Within PBEsol, ZnSc2InN (P4/mmm) is found to have an elastic constant C33 of 127.3 GPa, an elastic constant C44 of 77.01 GPa, a Drude plasma energy (in the basal plane) of 3.568 eV, a resistivity times mean free path, ρλ (mean over directions) of 21.63 10⁻¹⁶ Ω m², a resistivity times mean free path, ρλ (in the basal plane) of 19.65 10⁻¹⁶ Ω m² and a Poisson's ratio (Hill average) of 0.238. Lu2ZrN2 (R-3m) was studied in rVV10, where its elastic constant C33 equals 239.0 GPa, its elastic constant C44 equals 10.53 GPa and its Poisson's ratio (Hill average) equals 0.359. Ag2ThBr6 (P-31m) was studied in BEEF-vdW, where its elastic constant C33 equals 16.42 GPa, its elastic constant C44 equals 2.46 GPa and its Poisson's ratio (Hill average) equals 0.340. Within PBEsol, Lu3C2 (P-3m1) is found to have an elastic constant C33 of 80.93 GPa, an elastic constant C44 of 14.72 GPa, a Drude plasma energy (mean over directions) of 2.263 eV, a Drude plasma energy (in the basal plane) of 2.606 eV, a Drude plasma energy (along c) of 1.337 eV and a resistivity times mean free path, ρλ (mean over directions) of 25.64 10⁻¹⁶ Ω m². AgAlGeS4 (I-4) was studied in PBEsol, where its elastic constant C33 equals 58.74 GPa, its elastic constant C44 equals 31.03 GPa, its highest zone-centre vibration of the computed cell equals 437.1 cm⁻¹, its Poisson's ratio (Hill average) equals 0.270, its longitudinal speed of sound in a polycrystal equals 4.307 km/s and its transverse speed of sound in a polycrystal equals 2.418 km/s. Within PBEsol, NaAcPb2S4 (I4/mmm) is found to have an elastic constant C33 of 105.2 GPa, an elastic constant C44 of 15.48 GPa, a Poisson's ratio (Hill average) of 0.283, a longitudinal speed of sound in a polycrystal of 3.790 km/s, a transverse speed of sound in a polycrystal of 2.085 km/s and an elastic Debye temperature of 233.7 K. Hf2CSb (P63/mmc) was studied in HSE06, where its elastic constant C33 equals 287.0 GPa, its elastic constant C44 equals 122.7 GPa, its Poisson's ratio (Hill average) equals 0.334, its longitudinal speed of sound in a polycrystal equals 4.461 km/s, its transverse speed of sound in a polycrystal equals 2.229 km/s and its elastic Debye temperature equals 288.0 K. Within r²SCAN, Pt2CuAl3 (P-3m1) is found to have an elastic constant C33 of 304.8 GPa, an elastic constant C44 of 55.41 GPa, a Poisson's ratio (Hill average) of 0.349, a longitudinal speed of sound in a polycrystal of 4.918 km/s, a transverse speed of sound in a polycrystal of 2.368 km/s and an elastic Debye temperature of 329.3 K. Within PBEsol, ZrVAg (P4/nmm) is found to have an elastic constant C33 of 157.7 GPa, an elastic constant C44 of 33.52 GPa, a Poisson's ratio (Hill average) of 0.374, a longitudinal speed of sound in a polycrystal of 4.635 km/s, a transverse speed of sound in a polycrystal of 2.082 km/s and an elastic Debye temperature of 270.6 K. Cs2NaAuO (P4/mmm) was studied in PBEsol, where its elastic constant C33 equals 50.49 GPa, its elastic constant C44 equals 9.26 GPa, its Poisson's ratio (Hill average) equals 0.265, its longitudinal speed of sound in a polycrystal equals 2.538 km/s, its transverse speed of sound in a polycrystal equals 1.436 km/s and its elastic Debye temperature equals 151.3 K. ordered Ta0.6Nb0.4N (P-6m2) was studied in PBEsol, where its elastic constant C33 equals 838.2 GPa, its elastic constant C44 equals 246.9 GPa, its Poisson's ratio (Hill average) equals 0.217, its longitudinal speed of sound in a polycrystal equals 7.391 km/s, its transverse speed of sound in a polycrystal equals 4.441 km/s and its elastic Debye temperature equals 664.9 K. Experiment gives CdGa2S4 (phase not stated) a Debye temperature of 394 K (100 K, calorimetric, effective value from heat capacity at the stated temperature). CdGa2S4 (P-42m) was studied in PBEsol, where its elastic constant C33 equals 63.02 GPa, its elastic constant C44 equals 26.63 GPa, its Poisson's ratio (Hill average) equals 0.292, its longitudinal speed of sound in a polycrystal equals 4.403 km/s, its transverse speed of sound in a polycrystal equals 2.385 km/s and its elastic Debye temperature equals 282.1 K. Mg2TiGeSe6 (R3) was studied in PBEsol, where its elastic constant C33 equals 86.71 GPa, its elastic constant C44 equals 22.14 GPa, its Poisson's ratio (Hill average) equals 0.361, its longitudinal speed of sound in a polycrystal equals 4.283 km/s, its transverse speed of sound in a polycrystal equals 1.997 km/s and its elastic Debye temperature equals 238.3 K. LiAgSO4 (I-4) was studied in PBEsol+D3, where its elastic constant C33 equals 56.30 GPa, its elastic constant C44 equals 1.10 GPa, its Poisson's ratio (Hill average) equals 0.465, its longitudinal speed of sound in a polycrystal equals 3.876 km/s, its transverse speed of sound in a polycrystal equals 0.989 km/s and its elastic Debye temperature equals 140.5 K. Zr3CN2 (P-62m) was studied in PBEsol, where its elastic constant C33 equals 606.0 GPa, its elastic constant C44 equals 37.11 GPa, its Drude plasma energy (mean over directions) equals 4.216 eV, its Drude plasma energy (in the basal plane) equals 3.612 eV, its Drude plasma energy (along c) equals 5.218 eV and its resistivity times mean free path, ρλ (mean over directions) equals 11.02 10⁻¹⁶ Ω m². LaMgNi2Ga2 (P-3m1) was studied in HSEsol, where its elastic constant C33 equals 146.7 GPa, its elastic constant C44 equals 38.68 GPa, its Poisson's ratio (Hill average) equals 0.307, its longitudinal speed of sound in a polycrystal equals 4.686 km/s, its transverse speed of sound in a polycrystal equals 2.473 km/s and its elastic Debye temperature equals 316.5 K. Within PBEsol, Li2GaAlO4 (I-4) is found to have an elastic constant C33 of 142.2 GPa, an elastic constant C44 of 83.53 GPa, a Poisson's ratio (Hill average) of 0.280, a longitudinal speed of sound in a polycrystal of 6.813 km/s, a transverse speed of sound in a polycrystal of 3.768 km/s and an elastic Debye temperature of 572.0 K. Within PBEsol, KCd2AlS4 (I-42m) is found to have an elastic constant C33 of 30.63 GPa, an elastic constant C44 of 19.37 GPa, a Poisson's ratio (Hill average) of 0.363, a longitudinal speed of sound in a polycrystal of 3.928 km/s, a transverse speed of sound in a polycrystal of 1.821 km/s and an elastic Debye temperature of 211.4 K. Ti6Al2C (P-62m) was studied in PBEsol, where its elastic constant C33 equals 246.2 GPa, its elastic constant C44 equals 114.5 GPa, its Poisson's ratio (Hill average) equals 0.222, its longitudinal speed of sound in a polycrystal equals 7.809 km/s, its transverse speed of sound in a polycrystal equals 4.668 km/s and its elastic Debye temperature equals 627.2 K. Within PBEsol, Rb4Na2AsP (P-6m2) is found to have an elastic constant C33 of 19.47 GPa, an elastic constant C44 of 9.73 GPa, a Poisson's ratio (Hill average) of 0.251, a longitudinal speed of sound in a polycrystal of 3.011 km/s, a transverse speed of sound in a polycrystal of 1.737 km/s and an elastic Debye temperature of 177.2 K. Within PBEsol, Zr2N2S (P-3m1) is found to have an elastic constant C33 of 260.2 GPa, an elastic constant C44 of 100.9 GPa, a Poisson's ratio (Hill average) of 0.287, a longitudinal speed of sound in a polycrystal of 7.066 km/s, a transverse speed of sound in a polycrystal of 3.859 km/s and an elastic Debye temperature of 528.4 K. RuCu2Al4 (I4/mmm) was studied in PBEsol, where its elastic constant C33 equals 168.8 GPa, its elastic constant C44 equals 105.5 GPa, its Poisson's ratio (Hill average) equals 0.292, its longitudinal speed of sound in a polycrystal equals 6.436 km/s, its transverse speed of sound in a polycrystal equals 3.490 km/s and its elastic Debye temperature equals 476.8 K. Within HSE06, HfZr2Pd (P4/mmm) is found to have an elastic constant C33 of 130.4 GPa, an elastic constant C44 of 70.59 GPa, a Poisson's ratio (Hill average) of 0.329, a longitudinal speed of sound in a polycrystal of 4.397 km/s, a transverse speed of sound in a polycrystal of 2.219 km/s and an elastic Debye temperature of 270.5 K. Within r²SCAN+D3(BJ), Hf3Se2Te4 (P-3m1) is found to have an elastic constant C33 of 35.71 GPa, an elastic constant C44 of 11.78 GPa and a Poisson's ratio (Hill average) of 0.204. Experiment gives TiHfCN (alloy, Fm-3m) a Poisson's ratio of 0.21 (sound velocity). Within PBEsol, TiHfCN (I-4m2) is found to have an elastic constant C33 of 559.9 GPa, an elastic constant C44 of 177.9 GPa, a Poisson's ratio (Hill average) of 0.202, a longitudinal speed of sound in a polycrystal of 7.423 km/s, a transverse speed of sound in a polycrystal of 4.539 km/s and an elastic Debye temperature of 674.5 K. Within PBEsol, HfZr4TaN6 (P3m1) is found to have an elastic constant C33 of 559.5 GPa, an elastic constant C44 of 136.7 GPa, a Poisson's ratio (Hill average) of 0.251, a longitudinal speed of sound in a polycrystal of 7.196 km/s, a transverse speed of sound in a polycrystal of 4.151 km/s and an elastic Debye temperature of 608.7 K. Within PBEsol, K2LiSb (R3m) is found to have an elastic constant C33 of 10.95 GPa, an elastic constant C44 of 8.84 GPa and a Poisson's ratio (Hill average) of 0.213. Within PBEsol, LuCo2BGe (I4mm) is found to have an elastic constant C33 of 217.7 GPa, an elastic constant C44 of 126.7 GPa, a Drude plasma energy (mean over directions) of 4.841 eV, a Drude plasma energy (in the basal plane) of 3.919 eV, a Drude plasma energy (along c) of 6.291 eV and a resistivity times mean free path, ρλ (mean over directions) of 11.24 10⁻¹⁶ Ω m². Within HSE06, Ir2PtNiAl2 (P4mm) is found to have an elastic constant C33 of 336.4 GPa, an elastic constant C44 of 136.8 GPa, a Poisson's ratio (Hill average) of 0.300, a longitudinal speed of sound in a polycrystal of 5.213 km/s, a transverse speed of sound in a polycrystal of 2.786 km/s and an elastic Debye temperature of 392.1 K. NbTiGe (I4/mmm) was studied in PBEsol, where its elastic constant C33 equals 320.8 GPa, its elastic constant C44 equals 77.48 GPa, its Poisson's ratio (Hill average) equals 0.298, its longitudinal speed of sound in a polycrystal equals 6.095 km/s, its transverse speed of sound in a polycrystal equals 3.271 km/s and its elastic Debye temperature equals 431.6 K. Within HSE06, KLaBaF6 (P3) is found to have an elastic constant C33 of 87.66 GPa, an elastic constant C44 of 27.16 GPa, a Poisson's ratio (Hill average) of 0.262, a longitudinal speed of sound in a polycrystal of 4.291 km/s, a transverse speed of sound in a polycrystal of 2.437 km/s and an elastic Debye temperature of 315.8 K. Within PBEsol, RbCdP (P63/mmc) is found to have an elastic constant C33 of 37.31 GPa, an elastic constant C44 of 13.93 GPa, a Poisson's ratio (Hill average) of 0.235, a longitudinal speed of sound in a polycrystal of 3.737 km/s, a transverse speed of sound in a polycrystal of 2.199 km/s and an elastic Debye temperature of 235.3 K.